Calculated properties

* Ti₃AlC (R3̄m, no. 166), point defect Cd_Ti, 1/21 substitution: MACE-MPA-0 (machine-learned potential) substitution energy E_sub 2.6 eV
* W₅Mo (110) (P4/mmm, no. 123), d_slab = 8.9 Å: r2SCAN meta-GGA vacuum work function 4.9 eV
* ZnV₂O₆ (zinc metavanadate) (Amm2, no. 38), neutral point defect Zn_V (7-fold site), 36-atom simulation cell: r2SCAN+D3(BJ)-ATM (remark: doubtful: the moment doesn't fit the electron count, so bands are partly filled on this k-mesh) total magnetization of the cell 2.779 Bohr magnetons, largest atomic spin magnetic moment 1.503 Bohr magnetons
* InGa₅P₆ (R3, no. 146), neutral point defect Pᵢ, 24-atom supercell, referenced to the pure elements: DFT (PBEsol) ΔEf 2.7 eV
* K₂AuBr₅ (C2/m, no. 12): SevenNet-l3i5+D3(BJ) (machine-learned potential) V/N 32 Å^3/atom
* WMoS₂Se₂ (Pmc2₁, no. 26): r2SCAN+D3(BJ) formation enthalpy -0.9 eV atom⁻¹
* V11Cr (Cmmm), (010) surface, 6.3 Å film: HSE06 hybrid DFT N(E) within ~0.2 eV of EF 1.006 states/eV per atom
* Ti3Fe2Ga (P4/mmm), (101) surface, 8.3 Å film: r2SCAN+rVV10 N(E) within ~0.2 eV of EF 0.607 states/eV per atom
* La3ZnO (Imma), neutral La-on-Zn antisite, 30-atom cell, from the pure elements: r2SCAN meta-GGA ΔEf 1.1 eV
* Hf₃TiSe₈ (R3̄m, no. 166), free-standing 2D crystal, 1L: r2SCAN+D3(BJ) ionization energy 5.7 eV
* SrCaPtAu, (110) thin film, thickness ~8 Å, Cu replacing the outermost Au atoms: r2SCAN meta-GGA (remark: doubtful: the k-mesh, or the interpolation on it, may be too coarse) vacuum work function 2.7 eV
* Ti₆Sn₂O (111) (Fm3̄m, no. 225), d_slab = 4.8 Å: BEEF-vdW N(E) within ~0.2 eV of EF 1.415 states/eV per atom
* Ba₂PrSbO₆ (101̄0) (R3̄, no. 148), d_slab = 3.5 Å: PBEsol+SOC ionization energy 3.4 eV
* ScMnPt2 (P4/mmm): PBEsol+DMFT largest long-lived d-shell local moment in the paramagnetic state 3.713 Bohr magnetons, instantaneous d-shell moment (maximum over sites) 3.833 Bohr magnetons
* VSiSb (P4/nmm, no. 129), neutral point defect v_V, 24-atom supercell, referenced to the pure elements: HSE06 hybrid DFT (remark: doubtful: it includes the strain energy of another functional's geometry) ΔEf 2.9 eV
* HoAgTe₂ (100) (P4̄2₁m, no. 113), d_slab = 3.5 Å: DFT (PBEsol) net magnetic moment μ 0.9 μB/atom
* Zr3AlC2 MAX phase (P63/mmc), Ti substituting for Zr (3-fold site), 1 in 24: optB88-vdW N(E) within ~0.4 eV of EF 0.311 states/eV per atom
* Ti2TaRu3 (Cmmm), (100) surface, 8.7 Å film: r2SCAN meta-GGA surface energy σ 2.5 J/m^2
* HfTiMn₄ (F4̄3m, no. 216), vanadium-for-Ti substitution, 1/4 substitution: PBEsol+DMFT largest long-lived d-shell local moment in the paramagnetic state 0.928 Bohr magnetons, instantaneous d-shell moment (maximum over sites) 2.245 Bohr magnetons
* Ni₂SiO₄ (nickel orthosilicate) (Fd3̄m, no. 227): HLE17 largest atomic spin magnetic moment 1.596 Bohr magnetons; vs measured: Ni2SiO4 (Pnma): ordered moment = 2.08 μB (for Ni, the larger of two sites' moments, at 2 K, by neutron diffraction, on a powder)
* RbScO2 (I-42d), Ti substituting for Sc, 1 in 8: DFT (PBEsol) (remark: doubtful) total magnetization of the cell 0.185 Bohr magnetons, largest atomic spin magnetic moment 0.136 Bohr magnetons
* UPt3 (P63/mmc), (0001) surface, 5.0 Å film: DFT-LDA surface energy σ 1.7 J/m^2
* Cd₂Hg₂SeTe₃ (Pm, no. 6), point defect Ag_Cd (next to 1 Se and 3 Te), 1/8 substitution: PET-OMat-S (machine-learned potential) substitution energy E_sub 1.0 eV
* NaLiO2 (Cm): DFT (PBEsol) Voigt–Reuss–Hill shear modulus 30.23 GPa, Young's modulus (Voigt–Reuss–Hill average) 77.93 GPa, Poisson's ratio (Voigt–Reuss–Hill average) 0.289, longitudinal sound velocity vl (polycrystalline) 6.385 km/s, polycrystalline transverse sound velocity 3.480 km/s, Debye characteristic temperature from elastic data 531.2 K
* TiNi₅ (F4̄3m, no. 216): DFT-LDA N(E) within ~0.4 eV of EF 1.258 states/eV per atom
* Ta₂NbRu₃ (P4/mmm, no. 123): revTPSS N(E) within ~0.4 eV of EF 0.797 states/eV per atom
* Ti₆CBi₂ (101) (I4/mmm, no. 139), d_slab = 19.4 Å: SOGGA (remark: doubtful: it includes the strain energy of another functional's geometry) surface energy σ 1.4 J/m^2
* Ti4Ta2C5 (C2/m), (110) surface, 13.3 Å film: r2SCAN meta-GGA surface energy σ 3.1 J/m^2
* YSc₄ (110) (I4/m, no. 87), d_slab = 15.5 Å: r2SCAN meta-GGA surface energy σ 1.3 J/m^2
* Ca₂LaCu₄Si₄ (C2/m, no. 12), point defect Mn_Cu (3-fold site), 1/12 substitution: MACE-MPA-0 (machine-learned potential) substitution energy E_sub 0.9 eV
* La₂AsSb, (110) thin film, slab thickness ca. 9 Å, Miller indices {100} referred to the underlying cubic lattice: r2SCAN meta-GGA N(E) within ~0.2 eV of EF 0.060 states/eV per atom
* Cu₂GeS₃ (copper germanium sulfide) (Fdd2, no. 43), (010) slab, d_slab = 16.7 Å: mBEEF electron affinity (EA) 4.8 eV